Calculated properties

HfMnPdRh (space group F-43m) by OFR2 -> density of states within about 0.2 eV of the Fermi level 0.719 states/eV per atom, mean Fermi velocity 4.276 10⁵ m/s, spin polarisation near the Fermi level -2.74 %, largest spin moment on one atom 3.930 μB
Cr5Ta (space group P6/mmm) by DFT-PBEsol -> bulk modulus 246 GPa
hexagonal barium dibromide (space group P-62m), uniaxial [1-100] strain of +3%, laterally clamped by DFT-HSE06 -> theoretical smallest direct gap 4.942 eV
indium orthophosphate (space group I-4) by SG4 -> volume 17.8 Å³/atom; vs expt.: InPO4 (Cmcm): volume = 11.75 Å³/atom (diffraction)
hcp argon (space group P6_3/mmc) by PET-OMat-S+D3(BJ) (machine-learned potential) -> lowest optical phonon at the zone centre (negative if imaginary) 28.87 cm⁻¹
Ti2TaVC2 (space group Cm) by PET-OMat-S (machine-learned potential) -> volume 12.9 Å³/atom
CuAl2-type In2Cu, applied [001]–[100] shear of +3% by HISS (remark: without LO-TO splitting) -> top optical phonon 174 cm-1
Nb4C2SeSTe2 (space group Cm), +0.5% biaxial strain in the (100) plane by optPBE-vdW -> density of states within about 0.2 eV of the Fermi level 0.182 states/eV per atom
YBi3O4Se2 (space group Amm2), -0.5% biaxial strain in the (001) plane by DFT-PBEsol -> static permittivity 64.4
SeIBr (space group P1) by DFT (LDA) -> theoretical band gap 0.62 eV
Nb4MoAl (space group P4/mmm) by DFT-PBEsol (remark: without LO-TO splitting) -> top optical phonon 326 cm-1
LaPb2 (space group I4_1/amd) by GAM -> density of states within about 0.2 eV of the Fermi level 1.097 states/eV per atom
Bi2Te2Se (space group Immm) by DFT-r2SCAN -> theoretical band gap 0.31 eV; vs expt.: Bi2Te2Se (R-3m): band gap = 0.3 eV (n-type)
La2Ru2GeSi (space group P4mm), 2 GPa by DFT-HSE06 (remark: without LO-TO splitting) -> top optical phonon 353 cm-1
KNaPb2Br6 (space group R3), uniaxially strained by +0.8% along [1-100] by DFT-PBEsol (remark: without LO-TO splitting) -> top optical phonon 145 cm-1
TaNbV10 (space group C2/m) by PET-OMat-S (machine-learned potential) -> shear modulus (Hill average) 16.36 GPa, Young's modulus (Hill average) 47.49 GPa, highest zone-centre vibration of the computed cell 255.0 cm⁻¹, energy of mixing from NbV5 and TaV5 in the P-3m1 structure 0.011 meV/atom, Poisson's ratio (Hill average) 0.452, longitudinal speed of sound in a polycrystal 4.946 km/s